Crystal & Symmetry & System & Functional & Remark & Result & observed \\
\hline
karelianite (V2O3) & - & - & LDA & doubtful & density of states within about 0.2 eV of the Fermi energy 0.368 states/eV per atom; spin polarization near the Fermi level 9.45 % & - \\
ordered WS1.75Se0.25 & Pm, monoclinic & - & rev-vdW-DF2 & doubtful & effective mass of electrons 0.60 m₀ & - \\
BaPI & Cc & +2.4% biaxial strain in the (010) plane, other dimensions held & PBE & - & lowest zone-centre optic mode frequency (negative when imaginary) 24.07 1/cm & - \\
NbRuO4 & P21/c & at 4 GPa & PBE & doubtful & density of states within about 0.4 eV of the Fermi energy 0.543 states/eV per atom; spin polarization near the Fermi level -43.52 % & - \\
rock-salt ScN & - & - & r2SCAN & - & mean atomic volume 11.5 Å³/atom & volume = 11.46 Å³/atom (diffraction) \\
Ca2CrO4 & I4/mmm, tetragonal & (001)-plane biaxial strain: -1.5% & PBEsol & - & magnetic moment per atom 0.27 μB per atom & - \\
Sc3BSn & Pm-3m, cubic & - & PBE & - & longitudinal wave velocity of the polycrystalline aggregate 6.353 km s⁻¹; transverse elastic wave velocity in the polycrystal 3.985 km s⁻¹; elastic Debye temperature θ_D 479.8 K & - \\
SnSi5C6 & Cm, monoclinic & - & SevenNet-l3i5 (machine-learned potential) & - & formation energy per atom -0.03 eV atom⁻¹ & - \\